Simulation summary

## Hf4AgHgN2 (P-6m2), 1 + 1 superlattice
WC results
density of states within about 0.4 eV of the Fermi level: 0.454 states/eV per atom

## Ti4Ag (I4/mmm, #139)
HSEsol results
volume: 16.7 Å³/atom

## Mn2FeAl (P4/mmm, #123)
DFT-PBEsol results
bulk modulus: 189 GPa

## AgCuAl2Se2Te2 (C2, #5)
DFT-HSE06 results
mean distance from Al to its 4 nearest neighbours: 2.516 Å

## BaHgO2 (R-3m, #166)
DFT-r2SCAN results
remark: doubtful: two programs disagree under PBEsol
mean distance from Hg to its 2 nearest neighbours: 1.983 Å

## HfTiWAl2Ga (P2/m, #10), periodic 2/2 multilayer
DFT-r2SCAN results
formation energy: -0.35 eV/atom

## PdPtSi (P63mc)
PET-OMat-S (machine-learned potential) results
bulk modulus: 162 GPa

## MgCdScN (P2/c, #13), periodic 2/2 multilayer
DFT-r2SCAN results
density: 4.513 g/cm³
mean distance to the nearest neighbour: 2.402 Å
lattice constant a: 7.800 Å
lattice constant b: 6.631 Å
lattice constant c: 5.750 Å
β of the conventional cell: 104.5 °

## Ni2ZrTi (C2/m), 2 + 2 superlattice
optB88-vdW results
density of states within about 0.4 eV of the Fermi level: 0.825 states/eV per atom

## Pb2HfZrO6 (Amm2, #38), periodic 1/1 multilayer
DFT-r2SCAN results
mean distance from Zr to its 6 nearest neighbours: 2.101 Å

## BaSrCu2Si4 (Amm2, #38), periodic 1/1 multilayer
DFT-r2SCAN results
formation energy: -0.33 eV/atom

## scandium monotelluride (P6_3/mmc, #194)
mBEEF results
density of states within about 0.4 eV of the Fermi level: 0.684 states/eV per atom

## MoPdCoNiGe2 (P4mm, #99), periodic 1/1 multilayer
TASK results
remark: doubtful: the average over energy may be far from the value at the Fermi level itself, and can even change the other way
density of states within about 0.4 eV of the Fermi level: 0.770 states/eV per atom

## Y2Ir3Ga (R-3m, #166)
DFT-HSE06 results
remark: doubtful: it includes the strain energy of another functional's geometry
formation energy: -0.95 eV/atom

## TaMn2B (Cmcm)
PBEsol+DMFT results
largest lasting moment of a d shell in the paramagnet: 0.300 μB
largest instantaneous moment of a d shell: 1.922 μB
mass enhancement of the quasiparticles: 1.382

## NiIn2 (I4/mcm, #140)
AM05 results
density of states within about 0.4 eV of the Fermi level: 0.479 states/eV per atom

## NbMoB4 (P6/mmm), 2 + 2 superlattice
PBEsol+DMFT results
largest lasting moment of a d shell in the paramagnet: 0.150 μB
largest instantaneous moment of a d shell: 1.748 μB
mass enhancement of the quasiparticles: 1.104

## Ti2AgAu (P2/m, #10), periodic 2/2 multilayer
DFT-r2SCAN results
volume: 17.0 Å³/atom

## Co2AsTe2, sheet, two layers, parallel, Te over Te
r2SCAN+D3(BJ) results
lattice constant a: 3.588 Å
mean distance to the nearest neighbour: 2.451 Å
height between the outermost atoms: 14.70 Å
spacing of the two layers' centres: 9.383 Å

## TaFe2Ni2Zn (Imm2, #44), periodic 1/1 multilayer
DFT-HSE06 results
density of states within about 0.4 eV of the Fermi level: 0.420 states/eV per atom
spin polarisation near the Fermi level: -9.66 %
largest spin moment on one atom: 3.043 μB

## LaCoBi2 (P4/nmm, #129)
DFT-r2SCAN results
magnetic moment: 0.36 μB/atom

## Ti4ZnGaN2 (P-6m2, #187), periodic 1/1 multilayer
PET-OMAD-S (machine-learned potential) results
bulk modulus: 143 GPa

## NbIr3 (P6_3/mmc, #194)
PET-OMat-S (machine-learned potential) results
volume: 15.2 Å³/atom
experimental value: NbIr3 (Pm-3m): volume = 14.72 Å³/atom (diffraction)

## Nb2Co2SiGe (Pmc2_1, #26), periodic 4/4 multilayer
DFT-r2SCAN results
mean distance from Si to its 9 nearest neighbours: 2.492 Å